DFT results

InNaS2 in R-3m, #166
functional: r2SCAN+D3(BJ)
calculated lowest direct bandgap: 2.548 eV

Ge2SeTe in R3m, +1.5% uniaxial strain along [1-100]
functional: r2SCAN0
calculated lowest direct bandgap: 2.009 eV

In3Ga3AlP7 in R3m
functional: r2SCAN meta-GGA
calculated lowest direct bandgap: 1.362 eV

ZnCdMgTe3 in Cm, #8
functional: HSE06 hybrid DFT
calculated lowest direct bandgap: 2.209 eV
harmonic mean of the directional hole effective masses: 0.296 m_e

SnLiNaF6 in P312, #149
functional: HSE06 hybrid DFT
calculated lowest direct bandgap: 7.786 eV

SnInAlSrO6 in R3, #146
functional: optB88-vdW
calculated lowest direct bandgap: 2.970 eV

ordered MgZn0.5Cd0.5PtO4 in Imm2, #44, uniaxial strain ∥ [010]: +1%
functional: vdW-DF-cx
calculated lowest direct bandgap: 0.961 eV

HfZnCu2S4 in I-42m, #121, (001)-plane biaxial strain: +1.6%
functional: DFT-LDA
calculated lowest direct bandgap: 1.103 eV

PbAg2SiS2Se2 in Fmm2, #42
functional: TASK
calculated lowest direct bandgap: 1.960 eV

Li2Lu2STe3 in C2
functional: r2SCAN meta-GGA
calculated lowest direct bandgap: 2.717 eV

ordered Sc0.5In0.5N in R3m, #160, uniaxial strain ∥ [0001]: +0.75%
functional: HSE06 hybrid DFT
calculated lowest direct bandgap: 2.269 eV

Ag2AcBSe3S in P1, #1
functional: DFT (PBEsol)
remark: doubtful: the gap is so narrow that the bands may be crossed or inverted
calculated lowest direct bandgap: 0.087 eV

CaBeF4 in I41/a
functional: HSE06 hybrid DFT
calculated lowest direct bandgap: 10.49 eV

gallium vanadate in I-4, #82, 6 GPa
functional: r2SCAN meta-GGA
calculated lowest direct bandgap: 3.510 eV

GaAl2BN4 in I-42m, -3% biaxial strain in the (001) plane
functional: HSE06 hybrid DFT
calculated lowest direct bandgap: 4.587 eV

chalcopyrite silver aluminium sulfide, 1.5 GPa
functional: r2SCAN+D3(BJ)
calculated lowest direct bandgap: 2.643 eV
measured: AgAlS2 (I-42d) at ambient pressure: band gap 3.13 eV (single crystal, room-temperature gap)